First-principles data

crystal	symmetry	functional	remark	result	experimental value
W5TaN6	P3m1	PET-OMat-S (machine-learned potential)	-	elastic constant C44 49.76 GPa; Poisson's ratio (Hill average) 0.381; longitudinal speed of sound in a polycrystal 5.398 km/s; transverse speed of sound in a polycrystal 2.367 km/s; elastic Debye temperature 346.6 K	-
VCuPd2	I-4m2	MACE-MPA-0 (machine-learned potential)	-	elastic constant C44 94.33 GPa; Poisson's ratio (Hill average) 0.325; longitudinal speed of sound in a polycrystal 5.127 km/s; transverse speed of sound in a polycrystal 2.608 km/s; elastic Debye temperature 360.7 K	-
ZnIn6SiN8	P-42m	PET-MAD-S 1.6 (machine-learned potential)	-	elastic constant C44 90.36 GPa; Poisson's ratio (Hill average) 0.315; longitudinal speed of sound in a polycrystal 5.960 km/s; transverse speed of sound in a polycrystal 3.096 km/s; elastic Debye temperature 426.7 K	-
PdLaGe$_{2}$Si	#107	MACE-MPA-0 (machine-learned potential)	-	elastic constant C44 48.53 GPa; Poisson's ratio (Hill average) 0.316; longitudinal speed of sound in a polycrystal 4.511 km/s; transverse speed of sound in a polycrystal 2.340 km/s; elastic Debye temperature 287.4 K	-
Al$_{5}$In$_{2}$Sb$_{7}$	#160	PET-MAD-S 1.6 (machine-learned potential)	-	elastic constant C44 20.81 GPa; Poisson's ratio (Hill average) 0.288; Vickers hardness (empirical estimate) 3.607 GPa; longitudinal speed of sound in a polycrystal 4.149 km/s; transverse speed of sound in a polycrystal 2.265 km/s; elastic Debye temperature 239.4 K	-
IrLaGe	#187	PET-OMat-S (machine-learned potential)	-	elastic constant C44 12.39 GPa; Poisson's ratio (Hill average) 0.460	-
Nb$_{2}$Hf$_{2}$N$_{3}$	#139	MACE-MPA-0 (machine-learned potential)	-	elastic constant C44 86.31 GPa; Poisson's ratio (Hill average) 0.316; longitudinal speed of sound in a polycrystal 6.058 km/s; transverse speed of sound in a polycrystal 3.142 km/s; elastic Debye temperature 448.9 K	-
Li$_{6}$As$_{2}$O$_{6}$SeS	#146	MACE-MPA-0 (machine-learned potential)	doubtful: it relaxed to a cell whose proportions differ from the given one's by over 8%	elastic constant C44 10.67 GPa; Poisson's ratio (Hill average) 0.285; longitudinal speed of sound in a polycrystal 4.292 km/s; transverse speed of sound in a polycrystal 2.355 km/s; elastic Debye temperature 306.6 K	-
OsY	#194	MACE-MPA-0 (machine-learned potential)	-	elastic constant C44 25.58 GPa; Poisson's ratio (Hill average) 0.336; longitudinal speed of sound in a polycrystal 4.126 km/s; transverse speed of sound in a polycrystal 2.051 km/s; elastic Debye temperature 237.8 K	-
ordered In$_{0.25}$Al$_{0.75}$S	#186	PET-MAD-S 1.6+D3(BJ) (machine-learned potential)	-	elastic constant C44 9.48 GPa; Poisson's ratio (Hill average) 0.266	-
ordered Cd$_{0.2}$Hg$_{0.8}$Se$_{0.8}$Te$_{0.2}$	#119	Stillinger-Weber (force field)	-	elastic constant C44 23.20 GPa; Poisson's ratio (Hill average) 0.328; longitudinal speed of sound in a polycrystal 3.104 km/s; transverse speed of sound in a polycrystal 1.571 km/s; elastic Debye temperature 170.5 K	-
GaSc$_{6}$N$_{7}$	#139	DFT (PBEsol)	-	elastic constant C44 162.7 GPa; Poisson's ratio (Hill average) 0.203; longitudinal speed of sound in a polycrystal 9.422 km/s; transverse speed of sound in a polycrystal 5.752 km/s; elastic Debye temperature 851.9 K	-
ZrNbAs	I4/mmm	PET-OMat-S (machine-learned potential)	-	elastic constant C44 63.87 GPa; Poisson's ratio (Hill average) 0.356	-
IrMoGeSi	#99	PET-OMat-S (machine-learned potential)	-	elastic constant C44 45.27 GPa; Poisson's ratio (Hill average) 0.391; longitudinal speed of sound in a polycrystal 4.873 km/s; transverse speed of sound in a polycrystal 2.058 km/s; elastic Debye temperature 285.4 K	-
SbInF$_{6}$	#148	PET-MAD-S 1.6+D3(BJ) (machine-learned potential)	-	elastic constant C44 32.51 GPa; Poisson's ratio (Hill average) 0.189; longitudinal speed of sound in a polycrystal 3.064 km/s; transverse speed of sound in a polycrystal 1.898 km/s; elastic Debye temperature 251.0 K	-
CuGeBi	P3m1	PET-OMat-S (machine-learned potential)	-	elastic constant C44 4.07 GPa; Poisson's ratio (Hill average) 0.386	-
Ru$_{2}$ZrGe	#123	GAM	-	elastic constant C44 130.0 GPa; Poisson's ratio (Hill average) 0.251; longitudinal speed of sound in a polycrystal 5.980 km/s; transverse speed of sound in a polycrystal 3.447 km/s; elastic Debye temperature 458.7 K	-
Pd$_{3}$Sc$_{2}$Ca	#123	SevenNet-l3i5 (machine-learned potential)	-	elastic constant C44 17.39 GPa; Poisson's ratio (Hill average) 0.386; longitudinal speed of sound in a polycrystal 4.161 km/s; transverse speed of sound in a polycrystal 1.791 km/s; elastic Debye temperature 223.4 K	-
TaAlCa$_{2}$O$_{6}$	#225	GAM	-	elastic constant C44 105.5 GPa; Poisson's ratio (Hill average) 0.264; longitudinal speed of sound in a polycrystal 7.429 km/s; transverse speed of sound in a polycrystal 4.208 km/s; elastic Debye temperature 615.1 K	-
Zn$_{5}$MgO$_{6}$	#157	PET-MAD-S 1.6+D3(BJ) (machine-learned potential)	-	elastic constant C44 38.84 GPa; Poisson's ratio (Hill average) 0.372; longitudinal speed of sound in a polycrystal 6.160 km/s; transverse speed of sound in a polycrystal 2.785 km/s; elastic Debye temperature 412.0 K	-
Fe	#225	DFT (PBEsol)	doubtful	elastic constant C44 277.7 GPa; Poisson's ratio (Hill average) 0.246; longitudinal speed of sound in a polycrystal 7.868 km/s; transverse speed of sound in a polycrystal 4.567 km/s; elastic Debye temperature 703.5 K	Fe (Im-3m): Poisson's ratio = 0.28 (welded), longitudinal speed of sound = 5.95 km/s (polycrystal, 295 K), transverse speed of sound = 3224 m/s (293 K, soft iron), Debye temperature = 477 K (compiled low-temperature limit)
GaMo$_{4}$C$_{2}$As	#187	PET-OMAD-S (machine-learned potential)	-	elastic constant C44 102.0 GPa; Poisson's ratio (Hill average) 0.333; longitudinal speed of sound in a polycrystal 5.739 km/s; transverse speed of sound in a polycrystal 2.870 km/s; elastic Debye temperature 406.8 K	-
ordered Ta$_{1.5}$Nb$_{0.5}$Mo	#123	MACE-MPA-0 (machine-learned potential)	-	elastic constant C44 36.81 GPa; Poisson's ratio (Hill average) 0.386; longitudinal speed of sound in a polycrystal 4.850 km/s; transverse speed of sound in a polycrystal 2.089 km/s; elastic Debye temperature 271.4 K	-
Au$_{2}$Ag$_{2}$Sr	#139	PET-MAD-S 1.6 (machine-learned potential)	-	elastic constant C44 25.43 GPa; Poisson's ratio (Hill average) 0.357; longitudinal speed of sound in a polycrystal 3.022 km/s; transverse speed of sound in a polycrystal 1.423 km/s; elastic Debye temperature 168.6 K	-
AlCuNiZr	#216	DFT (PBEsol)	-	elastic constant C44 62.70 GPa; Poisson's ratio (Hill average) 0.348; longitudinal speed of sound in a polycrystal 5.646 km/s; transverse speed of sound in a polycrystal 2.722 km/s; elastic Debye temperature 375.6 K	-
CuWTi	#129	EAM (force field)	-	elastic constant C44 90.99 GPa; Poisson's ratio (Hill average) 0.288; longitudinal speed of sound in a polycrystal 4.769 km/s; transverse speed of sound in a polycrystal 2.602 km/s; elastic Debye temperature 347.6 K	-
RhFeF$_{6}$	#148	r2SCAN meta-GGA	-	elastic constant C44 62.29 GPa; largest spin moment on one atom 4.114 μB; Poisson's ratio (Hill average) 0.153; longitudinal speed of sound in a polycrystal 4.406 km/s; transverse speed of sound in a polycrystal 2.821 km/s; elastic Debye temperature 401.5 K	-
Ca$_{4}$GeS$_{5}$	#79	PET-MAD-S 1.6 (machine-learned potential)	-	elastic constant C44 25.24 GPa; Poisson's ratio (Hill average) 0.226; longitudinal speed of sound in a polycrystal 5.893 km/s; transverse speed of sound in a polycrystal 3.506 km/s; elastic Debye temperature 406.6 K	-
BiRb$_{3}$F$_{6}$	#146	vdW-DF-cx	-	elastic constant C44 9.23 GPa; Poisson's ratio (Hill average) 0.353; longitudinal speed of sound in a polycrystal 3.131 km/s; transverse speed of sound in a polycrystal 1.493 km/s; elastic Debye temperature 179.7 K	-
PtPb2	Fm-3m	DFT-LDA	-	elastic constant C44 9.69 GPa; Poisson's ratio (Hill average) 0.418; longitudinal speed of sound in a polycrystal 2.864 km/s; transverse speed of sound in a polycrystal 1.073 km/s; elastic Debye temperature 124.3 K	-
half-Heusler TaCoSn	F-43m	r2SCAN meta-GGA	-	elastic constant C44 83.01 GPa; Poisson's ratio (Hill average) 0.277; longitudinal speed of sound in a polycrystal 5.175 km/s; transverse speed of sound in a polycrystal 2.875 km/s; elastic Debye temperature 368.6 K	-
MgRbSb	#129	PET-MAD-S 1.6 (machine-learned potential)	-	elastic constant C44 11.21 GPa; Poisson's ratio (Hill average) 0.227; longitudinal speed of sound in a polycrystal 3.337 km/s; transverse speed of sound in a polycrystal 1.982 km/s; elastic Debye temperature 202.1 K	-